Calculations on an InGaAlP3(11-20) slab (P3m1) (4.0-Å-thick slab) with HSE06@PBE yield a calculated lowest direct bandgap of 2.893 eV.

Calculations on a SrCaPCl(110) slab (P4/mmm) (15.2-Å-thick slab) with rSCAN yield a calculated lowest direct bandgap of 0.918 eV.

With HSE06, we obtain for GeSiO4 (P-421m) a calculated lowest direct bandgap of 4.877 eV.

With r²SCAN+D3(BJ), we obtain for an isolated sheet of CdI2-type H2ZnO2 (1 layer thick) a calculated lowest direct bandgap of 2.941 eV.

With GGA-PBEsol, we obtain for a clinopyroxene MgGeO3(001) slab (7.6-Å-thick slab) (remark: doubtful: the cells may differ in a second way, such as a distortion that only some of them made, so their differences needn't come from the stated change) a calculated lowest direct bandgap of 1.808 eV. In the lab, bulk MgGeO3 (Pbca) shows an optical gap of 5.68 eV (polycrystal, 295 K, diffuse reflectance).

With GGA-PBEsol, we obtain for the (100) surface of KH2N (P42/ncm) (5.0 Å film) a calculated lowest direct bandgap of 2.036 eV.

Calculations on an isolated sheet of Sn2GeSe6 (C2/m) (3L) with HSE06 yield a calculated lowest direct bandgap of 0.933 eV.

Calculations on the (010) surface of InGaS3 (Cm) (3.8 Å film) with GGA-PBE yield a calculated lowest direct bandgap of 2.387 eV. As measured, bulk InGaS3 (P61) has a band gap of 2.73 eV (imaging spectroscopic ellipsometry).

With HSE06, we obtain for a ZnTe(11-20) slab (P6422) (7.8-Å-thick slab) a calculated lowest direct bandgap of 1.336 eV. In experiments on bulk ZnTe (F-43m), the band gap is 2.39 eV (2 K).

With HSE06@PBE, we obtain for an ordered Si0.5Ge0.5(11-20) slab (P3m1) (3.9 Å layer with hydrogen surface passivation) a calculated lowest direct bandgap of 2.830 eV.

With GGA-PBEsol, we obtain for rock-salt InN (remark: doubtful: the gap is so narrow that the bands may be crossed or inverted) a calculated lowest direct bandgap of 0.949 eV. When InN (wurtzite, P63mc) is measured, the band gap is 0.7 eV (298 K, approximate).

Calculations on a sheet of GaSe (P-6m2) (1 layer) with GLLB-SC yield a calculated lowest direct bandgap of 3.377 eV. In experiments on bulk GaSe (2H epsilon layered hexagonal, P-6m2), the smallest direct gap is 2.02 eV (300 K, optical absorption).